First-principles data

At the PET-OMat-S (machine-learned potential) level, MnAl2 intermetallic in P4/mmm shows a cell volume per atom of 16.0 Å³ per atom.
At the r²SCAN level, Au3Cd intermetallic in I4/mmm (+2% axial strain in the [110] direction) shows a cell volume per atom of 18.2 Å³ per atom. Experiment gives unstrained Au3Cd (P4/mmm) a volume of 17.46 Å³/atom (diffraction).
According to HSE06, Sn3HgS4 (tin mercury sulfide) in P-43m has a cell volume per atom of 32.1 Å³ per atom.
According to GGA-PBEsol, Ta2Mo5 intermetallic in R-3m (+1% (10-10) biaxial strain) has a cell volume per atom of 16.1 Å³ per atom.
According to BEEF-vdW, Ru3Co2Rh3 in Pmm2 (at 7.5 GPa) (remark: doubtful) has a cell volume per atom of 13.0 Å³ per atom.
At the MEAM (force field) level, FeMnNi3 intermetallic in Cmcm (at a pressure of 10 GPa) (remark: doubtful: it relaxed to a cell whose proportions differ from the given one's by over 8%) shows a cell volume per atom of 10.9 Å³ per atom.
At the r²SCAN level, TaNb2W3Al2 intermetallic in C2 shows a cell volume per atom of 16.3 Å³ per atom.
According to r²SCAN, Ni2CoCuSn4 intermetallic in P-3m1 has a cell volume per atom of 17.3 Å³ per atom.
At the GGA-PBEsol level, TaWIrNi5 intermetallic in Amm2 shows a cell volume per atom of 12.2 Å³ per atom.
At the SevenNet-0 (machine-learned potential) level, TaPt3 intermetallic in Pm-3m (+2% (110) biaxial strain) shows a cell volume per atom of 16.3 Å³ per atom. In the lab, unstrained TaPt3 (Pmmn) shows a volume of 15.39 Å³/atom (diffraction).
According to r²SCAN, ZnCdTeSe in P4/mmm has a cell volume per atom of 23.5 Å³ per atom.
At the EAM (force field) level, CoPdFe intermetallic in Imm2 shows a cell volume per atom of 12.7 Å³ per atom.
According to GGA-PBEsol, Be1 Cu2 Se4 Si1 in Pmm2 (remark: doubtful: it relaxed to a cell whose proportions differ from the given one's by over 8%) has a cell volume per atom of 19.6 Å³ per atom.
At the r²SCAN level, Sc6Zn5In intermetallic in Cmmm shows a cell volume per atom of 19.2 Å³ per atom.
According to MACE-MPA-0+D3(BJ) (machine-learned potential), orpiment (As2S3) (-3.6% axial strain in the [001] direction) (remark: doubtful: it relaxed to a cell whose proportions differ from the given one's by over 8%) has a cell volume per atom of 22.5 Å³ per atom. Experimentally, unstrained As2S3 (P21/c) has a volume of 23.14 Å³/atom (diffraction).
At the PET-OMAD-S (machine-learned potential) level, ScNi intermetallic in Pm-3m shows a cell volume per atom of 15.2 Å³ per atom. As measured, it has a volume of 15.94 Å³/atom (diffraction).